Simulation summary

Task: estimate the hybrid DFT (HSE06) result for V2MoZn [Immm].
Answer: computed band gap 0.00 eV

Q: What does AM05 give for Y2Cu3Zn [Cm]?
A: The computed band gap is 0.00 eV.

Q: What does TASK give for MnGaSn [I4mm] (remark: not the ground state)?
A: The computed band gap is 0.00 eV.

Task: estimate the hybrid DFT (HSE06) result for Ga2B2P3Sb [R3m].
Answer: computed band gap 1.26 eV

Q: What does sX-LDA give for Ga3VO7 [R3m] (-1% biaxial strain in the (11-20) plane)?
A: The computed band gap is 4.98 eV.

Task: estimate the hybrid DFT (HSE06) result for Al8C2S7O [Cm].
Answer: computed band gap 3.09 eV

Task: estimate the HSEsol+SOC result for β-WP2 ((100)-plane biaxial strain: +1%).
Answer: computed band gap 0.00 eV
Experimentally, unstrained WP2 (Cmc21) has a band gap of 0 eV (a metal, no gap).

Task: estimate the DFT (LDA) result for Ba2RuSnO6 [P4/mmm].
Answer: computed band gap 0.00 eV

Q: What does hybrid DFT (HSE06) give for open-framework Si (Si24)?
A: The computed band gap is 1.03 eV.
In experiments on Si (Cmcm), the band gap is 1.3 eV (orthorhombic o-Si24 (CAS zeolite type), quasidirect, approximate).

Q: What does LC-ωPBE give for chalcopyrite CuAlSe2 [I-42d]?
A: The computed band gap is 7.18 eV.
In the lab, it shows a band gap of 2.7 eV.

Q: What does MN12-SX give for cubic CsCdCl3 [Pm-3m]?
A: The computed band gap is 3.42 eV.
Experimentally, CsCdCl3 (P63/mmc) has an optical gap of 4.75 eV (optical absorption).

Task: estimate the AM05 result for Mg2GeO4 [P-3m1] (on the lattice of Mg2SiO4).
Answer: computed band gap 3.92 eV
When Mg2GeO4 (spinel, Fd-3m) is measured, the optical gap is 5.1 eV (film, spectroscopic ellipsometry).